Computed values

r2SCAN predicts that Ta₃Al₅ [Pmmm, No. 47] has a DOS near EF (about ±0.2 eV) of 0.446 states/eV per atom. PET-MAD-S 1.6 (machine-learned potential) predicts that InGa3AsSb3 [P3m1] (remark: without LO-TO splitting) has a highest-frequency Γ mode without LO–TO splitting of 250 cm^-1. HSE06 predicts that NaSr2RbCl6 [R3] has a computed E_gap of 6.57 eV. GFN1-xTB (tight binding) predicts that Sn₂Si₃Ge₃ [Pm, No. 6] (+2% uniaxial strain along [001]) has a min. optical phonon freq. at Γ (imag. as negative) of 34.41 cm^-1. HSE06 gives SrAg₄P₂ [R-3m, No. 166] a DOS near EF (about ±0.2 eV) of 0.030 states/eV per atom, a Hill-averaged shear modulus GH of 26.97 GPa, a polycrystalline Young's modulus (Hill) of 71.56 GPa, an elastic stiffness coefficient c11 of 129.1 GPa, an elastic stiffness coefficient c12 of 63.63 GPa and an elastic stiffness coefficient c13 of 36.68 GPa. r2SCAN predicts that CdPbF₆ [R-3, No. 148] (on the lattice of CdRhF6) has a min. optical phonon freq. at Γ (imag. as negative) of 76.48 cm^-1. PET-OMAD-S (machine-learned potential) gives TiCuAg [P6₃/mmc, No. 194] an incompressibility of 129 GPa. PBEsol gives YSc₃O₆ [R-3, No. 148] a V/N of 13.0 A^3/atom. rVV10 gives InGaS₃ [P2₁/m, No. 11] a mean bond length between the S site and its 3 nearest neighbours of 2.511 Å. bond-order (force field) predicts that CdZnTe₂ [Pmm2, No. 25] (-2% biaxial strain in the (001) plane) has a min. optical phonon freq. at Γ (imag. as negative) of 34.54 cm^-1. HISS predicts that In3Al2P2Sb3 [R3m] has a computed E_gap of 0.65 eV. HLE17 predicts that Mg₂Cd₂ZnS₅ [Imm2, No. 44] has a mh* (harmonic average over directions) of 0.778 m_e. PBEsol predicts that MnP-type tungsten phosphide has a ΔHf of -0.47 eV atom⁻¹. LDA gives NiAl₂ [Fm-3m, No. 225] a DOS near EF (about ±0.2 eV) of 0.422 states/eV per atom and an avg. Fermi velocity vF of 9.089 10⁵ m/s. GFN1-xTB (tight binding) predicts that SnSi6C2Ge5 [R3m] has a V/N of 20.0 A^3/atom. r2SCAN gives CsKLi₂ZrSe₄ [P2, No. 3] (-3% uniaxial strain along [100], other dimensions held) a min. optical phonon freq. at Γ (imag. as negative) of 28.62 cm^-1, a one-third of the trace of the high-frequency dielectric tensor of 3.862 and a static refractive index n(0) averaged over directions of 1.965. PBEsol+DMFT predicts that CsNiH [Cmcm, No. 63] (on the lattice of FrNiH) has a largest long-lived d-shell local moment in the paramagnetic state of 0.114 μB, a highest instantaneous on-site magnetic moment of the d electrons of 0.868 μB and a m*/m_band of 1.491. HSE06 gives Mo₃WO₆ [R3, No. 146] a ΔHf of -1.63 eV atom⁻¹. WC predicts that Cd₂ZnSe₃ [Cc, No. 9] (remark: doubtful: it includes the strain energy of another functional's geometry) has a ΔHf of -0.58 eV atom⁻¹. PBEsol predicts that Ag₃Tl₂BiO₆ [C2/m, No. 12] has a mh* (harmonic average over directions) of 2.113 m_e, a Hill-averaged shear modulus GH of 20.54 GPa, a polycrystalline Young's modulus (Hill) of 57.66 GPa, a highest zone-center phonon frequency of the computed cell of 530.2 cm^-1, a ν_VRH of 0.404 and a longitudinal sound speed in the polycrystalline material of 3.851 km/s. PET-OMat-S (machine-learned potential) gives Ba2BiTaO6 [C2/m] (+1% uniaxial strain along [001]) a V/N of 16.3 A^3/atom. mBEEF gives SrHgIn₂Ge [I4mm, No. 107] (-1.6% biaxial strain in the (110) plane) a DOS near EF (about ±0.2 eV) of 0.295 states/eV per atom, an energy relative to the unstrained structure of 2.244 meV per atom and a mean in-plane stress σ∥ (positive = tensile) of -0.747 GPa. BEEF-vdW gives SnPbSe₂ [P6₃mc, No. 186] (remark: without LO-TO splitting) a highest-frequency Γ mode without LO–TO splitting of 186 cm^-1. BEEF-vdW gives SrPt₂Ag₃ [P6/mmm, No. 191] a DOS near EF (about ±0.2 eV) of 0.333 states/eV per atom, a Hill-averaged shear modulus GH of 33.10 GPa, a polycrystalline Young's modulus (Hill) of 87.33 GPa, an elastic stiffness coefficient c11 of 114.2 GPa, an elastic stiffness coefficient c12 of 58.46 GPa and an elastic stiffness coefficient c13 of 57.21 GPa. M06-2X predicts that AgHg2GaSe3S [Cm] has a computed E_gap of 3.29 eV. LDA predicts that Li₂O (lithium oxide) [P4₂/mnm, No. 136] (+3% biaxial strain in the (001) plane) has an energy relative to the unstrained structure of 6.853 meV per atom and a mean in-plane stress σ∥ (positive = tensile) of 3.891 GPa. PBEsol gives Na2MnSnSe4 [I-4] a V/N of 28.1 A^3/atom. PBEsol predicts that LiLaSTe [P3m1, No. 156] has a mh* (harmonic average over directions) of 0.527 m_e, a Hill-averaged shear modulus GH of 14.18 GPa, a polycrystalline Young's modulus (Hill) of 37.68 GPa, an elastic stiffness coefficient c11 of 74.91 GPa and an elastic stiffness coefficient c12 of 28.64 GPa. PBEsol gives Ba₂Zn₃ [P-3m1, No. 164] a V/N of 31.1 A^3/atom. HSE06 gives In₃AlP₂As₂ [P3m1, No. 156] a min. optical phonon freq. at Γ (imag. as negative) of 40.52 cm^-1. HSE06 gives TiAuB [Cmcm, No. 63] (remark: without LO-TO splitting) a highest-frequency Γ mode without LO–TO splitting of 846 cm^-1. As measured, unstrained Li3TaO4 (C2/c) has a volume of 9.43 Å³/atom (293 K, diffraction). PBEsol predicts that Li₃TaO₄ (lithium orthotantalate) [C2/m, No. 12] (-2% biaxial strain in the (001) plane) has a V/N of 9.0 A^3/atom.